Computed values

Within WC, the (010) facet of CdSbS<sub>2</sub>Br (C2/m, no. 12) (5.9 Å slab) is found to have a VBM depth below vacuum of 5.74 eV.

Within DFT-PBE, a neutral titanium monovacancy in TiSi (Cmmm, no. 65) (32-atom supercell) is found to have a density of states within about 0.4 eV of the Fermi energy of 0.671 states/eV per atom.

Within MS2, the (11-20) facet of wurtzite InSb (P6<sub>3</sub>mc, no. 186) (9.4 Å slab) is found to have an E<sub>vac</sub> − E<sub>CBM</sub> of 3.84 eV. Experiment gives InSb (cubic, F-43m) an electron affinity of 4.59 eV.

RbCd<sub>4</sub>As<sub>3</sub> (C2/m, no. 12) was studied in DFT-PBE, where its density of states within about 0.4 eV of the Fermi energy equals 0.071 states/eV per atom.

Within DFT-PBEsol, the (110) facet of rock-salt BaTe (12.3 Å slab) is found to have an E<sub>vac</sub> − E<sub>CBM</sub> of 2.71 eV. As measured, BaTe (cubic, Fm-3m) has an electron affinity of 1.43 eV (298 K).

β-BiI (C2/m, no. 12) was studied in r2SCAN+D3(BJ), where its unit-cell edge length a equals 14.91 Å, its b equals 4.368 Å and its length of lattice vector c equals 10.69 Å. Experiment gives BiI (C2/m) a = 14.213, b = 4.423, c = 19.939 Å (single crystal, 295 K, single-crystal X-ray diffraction, on the paper's own axes).

The (001) facet of HfZr<sub>2</sub>N<sub>3</sub> (Immm, no. 71) (9.6 Å slab) was studied in DFT-PBE, where its work function Φ equals 2.67 eV.

Within DFT-r2SCAN, a gallium substitutional on aluminum (site 3 of 6) in Ru<sub>4</sub>IrCu<sub>3</sub>Al<sub>6</sub> (Amm2, no. 38) (dopant: Ga, 16.7%) is found to have a unit-cell edge length a of 3.020 Å, a b of 4.126 Å, a length of lattice vector c of 29.58 Å, an average distance from the impurity site to the 14 nearest atoms of 2.762 Å and a ΔV/V (per-atom volumes) of 0.277 %.

Within DFT-PBE, a lead substitutional on aluminum (site 2 of 4) in TiTaAl<sub>4</sub> (Amm2, no. 38) (1 out of 24) (remark: doubtful: it includes the strain energy of another functional's geometry) is found to have an energy of substitution of 2.43 eV.

The (100) facet of Pt<sub>2</sub>GeSi (Pmma, no. 51) (7.5 Å slab) was studied in DFT (LDA) (remark: doubtful: it includes the strain energy of another functional's geometry), where its surface energy per unit area equals 1.14 J/m².

Within DFT-PBEsol, rock-salt HfN (Fm-3m) is found to have a density of states within about 0.4 eV of the Fermi energy of 0.301 states/eV per atom and a highest Γ-point phonon frequency of the simulation cell of 512.9 cm⁻¹.

Within DFT-PBEsol, the (110) facet of LiRuIn<sub>2</sub> (Fm-3m, no. 225) (9.1 Å slab) is found to have an average nearest-neighbor distance of 2.736 Å, a z<sub>max</sub> − z<sub>min</sub> of the slab's atomic positions of 7.013 Å and a minimum distance between any two atoms of 2.676 Å.